Simulation summary

PBE+U predicts that V3CuNa3O8 [P-1, no. 2] has a formation energy per atom of -2.1 eV per atom.
DFT-PBE gives Al7Cu3Ir2Ru2 [P4mm, no. 99] (biaxial ε_∥ = +1.2%, (100) plane) a DOS within ~0.4 eV of E_F of 0.280 states/eV per atom and an avg. in-plane stress (+ = tension) of 3.178 GPa.
DFT-PBE predicts that Bi2TiS6 [Fdd2, no. 43] (biaxial ε_∥ = -1.5%, (001) plane) has a largest Bi–ligand distance in the first coordination shell of 2.720 Å and a strain perpendicular to the (001) plane of 0.567 %.
DFT (LDA) predicts that Cr4NbTa [F-43m, no. 216] has a DOS within ~0.2 eV of E_F of 1.054 states/eV per atom.
SevenNet-l3i5 (machine-learned potential) predicts that WTiC [P3m1, no. 156] has a G_VRH of 83.45 GPa, a Hill-averaged Young's modulus of 222.9 GPa, a C11 of 332.6 GPa, a C12 of 139.8 GPa, a C13 of 183.3 GPa and a C33 of 370.5 GPa.
rSCAN predicts that TiZrGe2Si2 [C2, no. 5] (biaxial ε_∥ = +1%, (001) plane) has a DOS within ~0.2 eV of E_F of 0.336 states/eV per atom.
PW91 gives Ni6CSi2 [P-62m, no. 189] a volume per atom of 10 Å^3/atom.
rSCAN predicts that In3La [Pm-3m, no. 221] has a calculated bandgap of 0.0 eV. When it is measured, the band gap is 0 eV (a metal, no gap).
SevenNet-0 (machine-learned potential) predicts that K3NaSe2O6 [P-3] has a C11 of 31.61 GPa, a C12 of 42.59 GPa, a C13 of 12.32 GPa, a C33 of 42.06 GPa and a C44 of 3.38 GPa.
rev-vdW-DF2 gives Mn2PBr [R3m] (at 1.5 GPa) an average electron speed at the Fermi level of 2.097 10⁵ m/s and a largest on-site spin moment of 3.387 μB.
DFT (LDA) gives Ge2SeTe [R-3m, no. 166] (remark: doubtful: it includes the strain energy of another functional's geometry) a formation energy per atom of -0.1 eV per atom.
HSE06@PBE predicts that AlGa7P3As5 [Cm, no. 8] (+1.5% [001] uniaxial strain) has a calculated bandgap of 1.4 eV.